DFT-r2SCAN predicts that a gold substitutional on cadmium (Au_{Cd}) in a sheet of CdBr2 (cadmium dibromide) (on 1 of 12 sublattice sites) has an ionization energy of 6.57 eV. DFT-HSE06 gives a 2D sheet of In4Te2SeS an ionization energy of 6.11 eV. DFT (LDA) gives a (110) film of PbSnTe2 (about 10 Å thick ({100} on the underlying cubic axes)) an ionization energy of 4.33 eV. PW91 predicts that the (11-20) surface of CdZnSe2 in P3m1 (8.3 Å film) has an ionization energy of 5.86 eV. DFT-PBE predicts that orthorhombic Ga5P2As2Sb(100) in Imm2 (slab thickness = 8.0 Å) has an ionization energy of 4.65 eV. rev-vdW-DF2 gives trigonal AlBNP(11-20) in P3m1 (slab thickness = 4.8 Å) an ionization energy of 5.67 eV. HSE06@PBE predicts that a 2D sheet of rhombohedral moly disulfide (N = 2 layers) (remark: doubtful) has an ionization energy of 5.66 eV. In experiments on MoS2 (2H monolayer, P63/mmc), the ionisation energy is 6.02 eV (monolayer, UPS). HSEsol gives the (101) surface of Bi2O2Se in I4/mmm (3.7 Å film) an ionization energy of 5.72 eV. In the lab, Bi2O2Se (I4/mmm) shows an ionisation energy of 5.1 eV (n-type, valence band level). DFT (LDA) predicts that a (101)-oriented surface of tetragonal ZrO2 (zirconium(IV) oxide) in P42/nmc (slab thickness = 8.8 Å) has an ionization energy of 6.93 eV. DFT-PBE predicts that the (11-20) surface of CuPt-ordered InGaAs2 in R3m (8.4 Å film) has an ionization energy of 4.96 eV. DFT-PBE gives the (11-20) surface of Al2CS in R3m (10.4 Å film) an ionization energy of 4.77 eV. rSCAN gives a (11-20)-oriented surface of rhombohedral BiSb (bismuth antimonide) in R3m (slab thickness = 11.1 Å) an ionization energy of 4.52 eV. DFT (LDA) gives a (11-20)-oriented surface of rhombohedral MgSiN2 (magnesium silicon nitride) in R-3m (slab thickness = 7.1 Å) an ionization energy of 4.43 eV. DFT-PBEsol predicts that rhombohedral GaAlNP(11-20) in R3m (slab thickness = 7.1 Å) has an ionization energy of 5.43 eV. r²SCAN+D3(BJ) predicts that a sheet of In4TeSeS2 in Pm (2 layers) (remark: doubtful) has an ionization energy of 6.09 eV. HSE06@PBE predicts that a thin film exposing the (11-20) face of CdHgS2 (~8 Å thick ({110} of the parent cubic lattice), outermost S replaced by Te) has an ionization energy of 5.31 eV. LAK predicts that a 2D sheet of rhombohedral GeBi2Se2Te2 in R3m (1L nanosheet) (remark: doubtful) has an ionization energy of 5.41 eV. DFT-r2SCAN gives orthorhombic Cd3SeS2(100) in Imm2 (slab thickness = 4.2 Å) an ionization energy of 6.14 eV. HSE06@PBE predicts that the (11-20) surface of wurtzite MgSe in P63mc (4.2 Å film) has an ionization energy of 7.04 eV. DFT-PBE gives the (010) surface of InAl4As4Sb in Imm2 (8.2 Å film) an ionization energy of 4.85 eV. DFT-PBE predicts that R8 elemental silicon(10-10) (H-terminated 3.4 Å slab) has an ionization energy of 5.44 eV. DFT-PBEsol predicts that rhombohedral LaAlH6(11-20) in R-3m (slab thickness = 12.9 Å) has an ionization energy of 5.32 eV. HSEsol predicts that the (110) surface of AlN in Fm-3m (8.6 Å film) has an ionization energy of 5.40 eV. Measurements on AlN (P63mc) find an ionisation energy of 9.5 eV (air-exposed epitaxial film, unchanged after sputter and anneal, synchrotron ARUPS). DFT (LDA) gives tetragonal CdZn4S5(100) in I-4m2 (slab thickness = 3.9 Å) an ionization energy of 6.21 eV.